At the HSE06 level, the (1 0 0) facet of Ag₂Cu₅ (I4/mmm, tetragonal) (slab thickness = 5.5 Å) shows a computed electronic band gap of 0.00 eV. According to LDA, PdNiIn₃ (P-3m1, trigonal) (remark: doubtful: it includes the strain energy of another functional's geometry) has an E_f of -0.32 eV atom⁻¹. According to HSE06, a neutral O monovacancy (site 3 of 3) in B-tantala (C2/c, monoclinic) (28-atom supercell, Ta-rich conditions) (remark: doubtful: it includes the strain energy of another functional's geometry) has an E_f of 2.41 eV. At the HSE06 level, the (1 0 1) facet of ordered NbW₀.₈Mo₀.₂ (P4/mmm, tetragonal) (slab thickness = 6.3 Å) (remark: doubtful: it includes the strain energy of another functional's geometry) shows a surface formation energy of 3.52 J/m². At the SevenNet-0 (machine-learned potential) level, ordered In₀.₅Ga₀.₂₅Al₀.₂₅P₀.₅As₀.₅ (C2, monoclinic) shows a Hill shear modulus of 26.61 GPa, an E_Hill of 69.72 GPa, an enthalpy of mixing ΔH_mix from the Fmm2 end members Ga₃AlP₂As₂ and In₃AlP₂As₂ of 4.477 meV per atom, a Hill-averaged Poisson ratio of 0.310, a Vickers hardness (empirical model) of 4.018 GPa and a vL (polycrystal) of 4.625 km/s. According to r²SCAN+SOC, the (10-10) facet of Sr₂LaTe₃ (P-3m1, trigonal) (slab thickness = 11.9 Å) has an E_vac − EF of 3.23 eV. At the GAM level, B-site Zn in Ga₂BAs₂Sb (Cm, monoclinic) (1/5 substitution) shows an energy of substitution of -0.33 eV. According to GGA-PBEsol, O-site P (3-fold site) in PrC₃O₆H₃ (R3m, rhombohedral) (1/12 substitution) has a computed widest band gap in the vicinity of the Fermi level of 0.545 eV and a computed highest occupied to lowest unoccupied eigenvalue gap of 0.000 eV. At the MS-PBEl level, the (100) surface of Zr2TaGe2 (P4/mbm) (3.5 Å film) shows an electronic density of states near the Fermi level (within about 0.2 eV) of 1.407 states/eV per atom. At the GGA-PBEsol level, the (0 0 1) facet of VW₂Si₆ (C222, orthorhombic) (slab thickness = 19.3 Å) shows an E_vac − EF of 4.39 eV. At the LDA level, Al-site Cd in CaAlB₃O₇ (Cmme, orthorhombic) (1/4 substitution) shows a computed widest band gap in the vicinity of the Fermi level of 4.489 eV and a computed highest occupied to lowest unoccupied eigenvalue gap of 0.154 eV. At the r²SCAN level, a neutral Pd vacancy (5-fold site) in Ba2CaPd3Bi4 (P-4m2) (30-atom cell, from the pure elements) shows an E_f of 0.90 eV. According to MS0, Si-site Al (next to 6 Si) in ordered Ge₀.₁₂₅Si₀.₈₇₅ (R-3m, rhombohedral) (1/28 substitution) has an electronic density of states near the Fermi level (within about 0.4 eV) of 0.466 states/eV per atom. According to HSE06, Cu-site Ni in ZrCuGe₂ (P4/nmm, tetragonal) (1/8 substitution) has an electronic density of states near the Fermi level (within about 0.4 eV) of 0.351 states/eV per atom. According to GGA-PBEsol, ZnBr2 (I-42d) has a cell volume per atom of 29.3 Å^3/atom. Measurements on ZnBr2 (I41/acd) find a volume of 29.42 Å³/atom (diffraction). According to N12, FeCo3N (R-3m) has a magnetic moment of 1.45 μB per atom. According to r²SCAN, a neutral Mn-on-Ga antisite in TaMnGa₂ (P4/mmm, tetragonal) (32-site supercell) has an electronic density of states near the Fermi level (within about 0.4 eV) of 0.486 states/eV per atom, a spin polarization around the Fermi energy of -11.42 % and a maximum local spin moment of 3.597 Bohr magnetons. According to LDA, the (001) surface of RbHgBr3 (C2/m) (15.3 Å film) has an electron affinity (EA) of 3.92 eV. According to GGA-PBEsol, a thin (110)-oriented layer of CoPtCuAl₅ (thickness ~8 Å, In replacing the outermost Al atoms) has a nearest-neighbor distance averaged over all atoms of 2.549 angstrom, a thickness between the outermost atoms of 7.254 angstrom and a substituent–host nearest-neighbor distance in the film of 2.558 angstrom. According to r²SCAN, Cs2Na2Mg3CdSb4 (Cm) has a cell volume per atom of 32.6 Å^3/atom. At the GGA-PBEsol level, a sheet of InSb5Se4Te5 (remark: doubtful) shows an electron affinity (EA) of 4.42 eV. According to HSE06, the (0 0 1) facet of MgRuO₄ (P2₁/c, monoclinic) (slab thickness = 5.0 Å) has a computed direct gap Eg,dir of 1.395 eV. According to HSE06, yttrium aluminium monoclinic (Y₄Al₂O₉) has an a of 7.361 angstrom, a lattice parameter b of 10.45 angstrom and a unit-cell parameter c of 11.13 angstrom. Measurements on Y4Al2O9 (P21/c) find a = 7.378, b = 10.474, c = 11.125 Å (diffraction, on the paper's own axes). At the r²SCAN level, LuSc₃C₂F₄ (Cm, monoclinic) (remark: doubtful: it relaxed to a cell whose proportions differ from the given one's by over 8%) shows an average electron effective mass of 0.64 mₑ. At the GGA-PBEsol level, CoMoAs₂ (P6₃/mmc, hexagonal) shows a computed electronic band gap of 0.00 eV. According to PBE0, Ag₁₃Al₂Ga₁₁O₂₆ (P-1, triclinic) (two solute atoms far from each other) has a computed widest band gap in the vicinity of the Fermi level of 2.880 eV and a computed highest occupied to lowest unoccupied eigenvalue gap of 2.880 eV. At the SG4 level, the (11-20) facet of La₂IrAg (R-3m, rhombohedral) (slab thickness = 4.2 Å) shows a computed electronic band gap of 0.00 eV. At the GGA-PBEsol level, LiHg₂GaTe₄ (I-42m, tetragonal) shows an E_f of -0.37 eV atom⁻¹. According to PBEsol+SOC, Sc₃Co₂Ga (P4/mmm, tetragonal) has an electronic density of states near the Fermi level (within about 0.4 eV) of 0.572 states/eV per atom, a maximum local spin moment of 0.499 Bohr magnetons and a maximum on-site orbital magnetic moment (absolute value) of 0.025 Bohr magnetons. According to r²SCAN, a neutral Ir monovacancy in Ti₂Ir₂Sn (P4/mbm, tetragonal) (30-site supercell) has an average outward breathing displacement of the defect's nearest neighbours of -0.046 angstrom and a largest host-atom relaxation distance of 0.167 angstrom. According to r²SCAN+SOC, the (11-20) facet of LaYS₂ (R-3m, rhombohedral) (slab thickness = 7.9 Å) (remark: doubtful: it includes the strain energy of another functional's geometry) has a surface formation energy of 1.14 J/m². At the AM05 level, BaCaCoN₂ (C2/m, monoclinic) shows an electronic density of states near the Fermi level (within about 0.4 eV) of 0.591 states/eV per atom, a spin polarization around the Fermi energy of -36.25 % and a maximum local spin moment of 0.741 Bohr magnetons.